With PBE, we obtain for Zn3CdS4 (P3m1) ((10-10) biaxial strain, ε = +0.75%) a volume of 21.7 Å^3/atom.
With PBEsol, we obtain for ZrHfCaSrO6 (F-43m) a volume of 13.8 Å^3/atom.
Calculations on In7PAs6 (R3) with GFN1-xTB (tight binding) yield a volume of 27.9 Å^3/atom.
Calculations on zinc telluride (R3m) with Stillinger-Weber (force field) yield a volume of 28.4 Å^3/atom. Experiment gives ZnTe (F-43m) a volume of 28.22 Å³/atom (diffraction).
Calculations on GaAl3P2As2 (P3m1) with r²SCAN+D3(BJ) yield a volume of 21.5 Å^3/atom.
With r2SCAN, we obtain for Zn2SnGeO6 (C2/m) (-1% uniaxial strain along [001]) a volume of 11.3 Å^3/atom.
With rSCAN, we obtain for Cd4PtAuLi2 (R3m) a volume of 17.9 Å^3/atom.
With PBEsol, we obtain for MnInH3 (R3m) a volume of 8.0 Å^3/atom.
Calculations on Ge2Ga2S5 (P-3m1) with LDA yield a volume of 18.2 Å^3/atom.
Calculations on cubic SbK3 (Fm-3m) with SevenNet-l3i5 (machine-learned potential) yield a volume of 39.5 Å^3/atom. In experiments on it, the volume is 38.29 Å³/atom (diffraction).
Calculations on Ta2Cr2SrO9 (Aea2) with PBE+U yield a volume of 13.4 Å^3/atom.
Calculations on MoSi2C3 (Imm2) with SevenNet-l3i5 (machine-learned potential) yield a volume of 11.2 Å^3/atom.